{"formula": "SnNiBa", "sg": "P2_13", "xc": "optB86b-vdW", "remark": "doubtful: it includes the strain energy of another functional's geometry", "formation energy [eV per atom]": -0.5}
{"formula": "chalcopyrite MgSiP2", "sg": "I-42d", "xc": "DFT-HSE06", "calculated largest Eg near the Fermi energy [eV]": 2.024, "calculated ε(lowest unoccupied) − ε(highest occupied) [eV]": 2.024, "experiment": "band gap 2.34 eV (chalcopyrite, UV-vis-NIR transmittance)"}